Calculated properties

MS1 run on Ni₂PtFeCo₂ (space group P4mm) finished: computed bandgap energy = 0.00 eV
AM05 run on TiMnFePt (space group Pmmm), +1.2% uniaxial strain along [001] finished: magnetization M = 1.12 μB per atom
HSE06 hybrid DFT run on MgZnGe (space group P63/mmc) finished: polycrystalline shear modulus in the Voigt-Reuss-Hill approximation = 16.87 GPa, VRH Young's modulus = 45.92 GPa, stiffness matrix element C11 = 123.2 GPa, stiffness matrix element C12 = 71.89 GPa, stiffness matrix element C13 = 35.83 GPa, stiffness matrix element C33 = 47.72 GPa
PET-OMat-S (machine-learned potential) run on Ni₃Ti (space group Pmmn) finished: ΔEf = -0.43 eV per atom; vs experimental value: Ni3Ti (hexagonal, P63/mmc): formation enthalpy = -33.5 kcal/mol, or -0.363 eV/atom (298 K)
HSE06+D3 run on dimorphite (tetraarsenic trisulfide) (space group Pnma) finished: lattice parameter a = 9.338 Å, length of lattice vector b = 8.156 Å, cell parameter along the c axis = 10.58 Å, theoretical density = 3.263 g/cm3, ⟨dNN⟩ = 2.214 Å, minimum first-shell distance around S = 2.209 Å; vs experimental value: a = 11.21, b = 9.9, c = 6.58 Å (diffraction, on the paper's own axes), density = 3.58 g/cm³ (dimorphite, measured density)
DFT-LDA run on Cs2GeF6 (space group Fm-3m) finished: ΔEf = -3.17 eV per atom
SevenNet-0 (machine-learned potential) run on Sc₂HfLa₆ (space group C2/m), C2/m ordering, 67% unlike pairs finished: polycrystalline shear wave velocity = 0.831 km/s, Debye temperature from elastic constants = 88.51 K
PET-MAD-S 1.6 (machine-learned potential) run on Ga₃AgIr₄ (space group P4/mmm) finished: lowest zone-center optical phonon frequency (negative if imaginary) = 61.39 cm⁻¹
PET-OMAD-S (machine-learned potential) run on L12 InPt₃ (space group Pm3̄m), uniaxially strained by +0.8% along [110] finished: volume = 15.9 Å³/atom; vs experimental value: unstrained InPt3 (Pm-3m): volume = 15.86 Å³/atom (diffraction)
SOGGA11 run on Bi₂CdBa₂ (space group Cmc2₁) (remark: doubtful: it includes the strain energy of another functional's geometry) finished: ΔEf = -0.88 eV per atom
SevenNet-0 (machine-learned potential) run on Cu₃PdMg₄ (space group P4/mmm) finished: bulk modulus K = 79 GPa
r2SCAN meta-GGA run on MoTa₇ (space group I4/mmm), (001)-plane biaxial strain: +1.5%, cell clamped out of plane finished: electronic density of states near the Fermi level (within about 0.2 eV) = 1.178 states/eV per atom, elastic strain energy = 10.34 meV per atom, half-trace of the in-plane stress tensor (compression negative) = 6.227 GPa
PET-OMat-S (machine-learned potential) run on IrNiCu9Al (space group P3m1) finished: stiffness matrix element C11 = 261.3 GPa, stiffness matrix element C12 = 120.1 GPa, stiffness matrix element C13 = 84.80 GPa, stiffness matrix element C33 = 300.4 GPa, stiffness matrix element C44 = 32.03 GPa
HSE06 hybrid DFT run on LaTaN2O (space group Fmmm), +1.5% uniaxial strain along [100] finished: computed bandgap energy = 1.55 eV; vs experimental value: unstrained LaTaN2O (phase not stated): optical gap = 2.0 eV (powder, diffuse reflectance onset)
GW (G0W0@PBE) run on 2H-tin disulfide (space group P3̄m1) finished: computed bandgap energy = 2.28 eV; vs experimental value: band gap = 2.22 eV (single crystal, n-type, grown by chlorine vapor transport)
DFT (PBEsol) run on NiPd₄ (space group I4/mmm) finished: electronic density of states near the Fermi level (within about 0.2 eV) = 1.633 states/eV per atom, electron spin polarization in an energy window around EF = -38.14 %, maximum local spin moment = 0.876 Bohr magnetons
AM05 run on Mn₄NbTi (space group P3̄m1) (remark: doubtful: it includes the strain energy of another functional's geometry) finished: ΔEf = -0.27 eV per atom
optB86b-vdW run on Mn₅VTa₄ (space group P4/mmm) finished: electronic density of states near the Fermi level (within about 0.2 eV) = 0.297 states/eV per atom
DFT (PBEsol) run on In₄Ni₂LuY (space group Amm2) (remark: doubtful) finished: electronic density of states near the Fermi level (within about 0.2 eV) = 0.451 states/eV per atom
HSE06+D3 run on YLiBr₄ (space group P2/m) finished: lattice parameter a = 6.811 Å, length of lattice vector b = 4.074 Å, cell parameter along the c axis = 6.918 Å, theoretical density = 3.784 g/cm3, ⟨dNN⟩ = 2.768 Å, lattice parameter β (conventional cell) = 108.2 deg
mTASK run on RbMg4Sb3 (space group P4/mmm) finished: computed minimum direct energy gap = 2.214 eV
PET-OMat-S (machine-learned potential) run on Co₂ZrGe₃ (space group I4/mmm) finished: stiffness matrix element C44 = 60.83 GPa, νH = 0.293, longitudinal sound speed in the polycrystalline material = 5.364 km/s, polycrystalline shear wave velocity = 2.901 km/s, Debye temperature from elastic constants = 386.0 K
r2SCAN meta-GGA run on HgRb₂F₆ (space group Fm3̄m) finished: volume = 17.7 Å³/atom
HSE06 hybrid DFT run on Co₂BiF₉ (space group P321) finished: maximum local spin moment = 3.321 Bohr magnetons
DFT (PBEsol) run on CoMnV₆ (space group Cmmm), at 10 GPa finished: volume = 11.5 Å³/atom
r²SCAN-L run on GaMo (space group I4₁/amd) finished: volume = 15.4 Å³/atom
r²SCAN+rVV10 run on HfSTe (space group R3̄m), at 8 GPa finished: lattice parameter a = 3.649 Å, cell parameter along the c axis = 35.69 Å, theoretical density = 8.187 g/cm3, ⟨dNN⟩ = 2.603 Å, minimum first-shell distance around Hf = 2.487 Å, maximum first-shell bond length around hafnium = 2.487 Å
WC run on Zr₂SrBaO₆ (space group Amm2) finished: effective mass of electrons = 0.48 m_0
DFT (PBEsol) run on HfZr2Pt4Bi4 (space group I-42m) (remark: doubtful: the gap is so narrow that the bands may be crossed or inverted) finished: computed minimum direct energy gap = 0.549 eV
PBEsol+DMFT run on α-bismuth ferrite, sheared by +5.4% between the [0001] and [112̄0] axes finished: largest persistent d-electron local moment in the paramagnet = 4.684 Bohr magnetons, maximum short-time (τ = 0) d-shell moment = 4.713 Bohr magnetons
DFT-LDA run on HfNbMo2S8 (space group P-6m2) finished: electronic density of states near the Fermi level (within about 0.4 eV) = 0.292 states/eV per atom
DFT (PBEsol) run on CuNiLaSi₂ (space group P4/nmm), +0.5% biaxial strain parallel to (001) finished: volume = 16.2 Å³/atom